DFT results

## rhombohedral CaPdCuZn [R3m]
DFT-r2SCAN results
heat of formation: -0.41 eV per atom

## monoclinic C14H10Cl2N2 [P21/c]
r2SCAN+rVV10 results
heat of formation: 0.03 eV per atom

## tetragonal V5Cr4Pd [P4/mmm]
DFT-r2SCAN results
heat of formation: -0.02 eV per atom

## monoclinic Tl2Pb2NpO6 [C2/m]
DFT-r2SCAN results
heat of formation: -1.74 eV per atom

## tetragonal Zr2FePt9 [P4/mmm]
DFT-r2SCAN results
heat of formation: -0.84 eV per atom

## tetragonal AgScSe2 [P-421m]
DFT-r2SCAN results
heat of formation: -1.25 eV per atom

## monoclinic NbNi2Pt2 [C2/c]
DFT-r2SCAN results
heat of formation: -0.41 eV per atom

## NaInGeS3 [P21/m]
r2SCAN+rVV10 results
heat of formation: -0.81 eV per atom

## trigonal CoRhTeO6 [P-31c]
r2SCAN+U results
heat of formation: -1.13 eV per atom

## Sc6In2B [Fm-3m]
DFT-r2SCAN results
heat of formation: -0.49 eV per atom

## C17H18Br2N2O [C2/c]
r2SCAN+rVV10 results
heat of formation: -0.06 eV per atom

## Ti2FeNi [P4/mmm]
DFT-r2SCAN results
heat of formation: -0.29 eV per atom
expt.: Ti2FeNi (alloy, Pm-3m): formation enthalpy = -136.8 kJ/mol (300 K, solution calorimetry in liquid Al)

## trigonal Cs3SrHg2F9 [P-3m1]
DFT-r2SCAN results
heat of formation: -2.69 eV per atom

## orthorhombic Hf4SiN2 [Cmcm]
DFT-r2SCAN results
heat of formation: -1.35 eV per atom

## monoclinic Cs2YPuSe4 [P2/m]
r2SCAN+rVV10 results
heat of formation: -1.94 eV per atom

## orthorhombic NaSrFeF6 [P212121]
r2SCAN+U results
heat of formation: -3.28 eV per atom

## Sr2Au4Ge3Bi [P-4m2]
DFT-r2SCAN results
heat of formation: -0.49 eV per atom

## CaPdGe3 [P2/m]
DFT-r2SCAN results
heat of formation: -0.49 eV per atom

## BaCaSn3 [Cmce]
DFT-r2SCAN results
heat of formation: -0.71 eV per atom

## Y3ScSn2C [Immm]
DFT-r2SCAN results
heat of formation: -0.89 eV per atom

## trigonal HgNpGeI6 [P312]
r2SCAN+rVV10 results
heat of formation: -0.66 eV per atom

## orthorhombic Pt5Zn [Cmmm]
DFT-r2SCAN results
heat of formation: -0.27 eV per atom

## Ti8NiZn3 [P4/mmm]
DFT-r2SCAN results
heat of formation: -0.21 eV per atom

## PbAlBrCl4 [C2/m]
r2SCAN+rVV10 results
heat of formation: -1.55 eV per atom

## orthorhombic SrNiP [Cmce]
DFT-r2SCAN results
heat of formation: -1.00 eV per atom

## Nb3Mn [Immm]
DFT-r2SCAN results
heat of formation: 0.07 eV per atom

## monoclinic RbNaMoS4 [P21/m]
r2SCAN+rVV10 results
heat of formation: -1.04 eV per atom

## hexagonal Nb3V2Ge3 [P63/mcm]
DFT-r2SCAN results
heat of formation: -0.50 eV per atom

## tetragonal Ta5RuRh4 [P4/mmm]
DFT-r2SCAN results
heat of formation: -0.45 eV per atom

## tetragonal YSc2Au2 [P4/mbm]
DFT-r2SCAN results
heat of formation: -0.69 eV per atom

## monoclinic Ni2MnSe4 [C2/m]
DFT-r2SCAN results
heat of formation: -0.47 eV per atom

## orthorhombic PbEuZr2O6 [Imm2]
DFT-r2SCAN results
heat of formation: -3.13 eV per atom